First-principles data

Q: What does hybrid DFT (HSE06) give for NdSb3Te6 in R3m, rhombohedral (remark: 4f levels left out)?
A: The calculated min. direct gap is 0.67 eV.

Task: estimate the DFT (r2SCAN) result for C15 Co2Nb in Fd-3m, cubic.
Answer: cell volume per atom 13 Å³ per atom
Experiment gives Co2Nb (Fd-3m) a volume of 12.95 Å³/atom (diffraction).

Task: estimate the the RPA on the volume (on r2SCAN's orbitals) result for rutile MgF2 in P42/mnm, tetragonal.
Answer: V_RPA 10.84 Å³ per atom
Experiment gives it a volume of 10.73 Å³/atom (diffraction).

Task: estimate the hybrid DFT (HSE06) result for TiLi5As3 in C2/c, monoclinic.
Answer: calculated min. direct gap 1.38 eV, mass density 3.15 g/cm3 and energy relative to competing phases 4 meV atom⁻¹

Q: What does PBE0 give for GaScO3 in P63cm, hexagonal?
A: The calculated electronic band gap is 5.7 eV.

Task: estimate the DFT (r2SCAN) result for a Ti4N(010) slab in Cmmm, orthorhombic.
Answer: surface energy 2.2 J/m^2

Q: What does r2SCAN+rVV10 give for SrNaP3O9 in P-1, triclinic?
A: The net magnetization is 0.0 μB per atom.

Task: estimate the r2SCAN+U result for juangodoyite Na2CuC2O6 (remark: the magnetic order is undecided).
Answer: maximum local magnetic moment 0.69 Bohr magnetons, saturation magnetic polarisation Js 0.09 T and energy of the lowest non-ferromagnetic order relative to the ferromagnetic state 0.0 meV per magnetic atom